Experimentally, unstrained BaO2 (I4/mmm) has a highest zone-centre phonon of 843 cm⁻¹ (powder, Raman). r²SCAN gives tetragonal BaO2 (I4/mmm) (-4.5% biaxial strain in the (110) plane) (remark: without LO-TO splitting) a highest optical phonon frequency at Γ of 953 cm-1. PBEsol predicts that MgPtZn (Amm2, #38) has a calculated band gap Eg of 0.0 eV. DD-r2SCANH gives Bi2OSe2 (C2/m, #12) (at the lattice parameters of Bi2OS2) a calculated lowest direct band-gap energy E_dir of 1.422 eV. r²SCAN predicts that Cs2NaIrCl6 (Fm-3m) (+1.6% uniaxial strain along [110], other dimensions held) (remark: without LO-TO splitting) has a highest optical phonon frequency at Γ of 323 cm-1.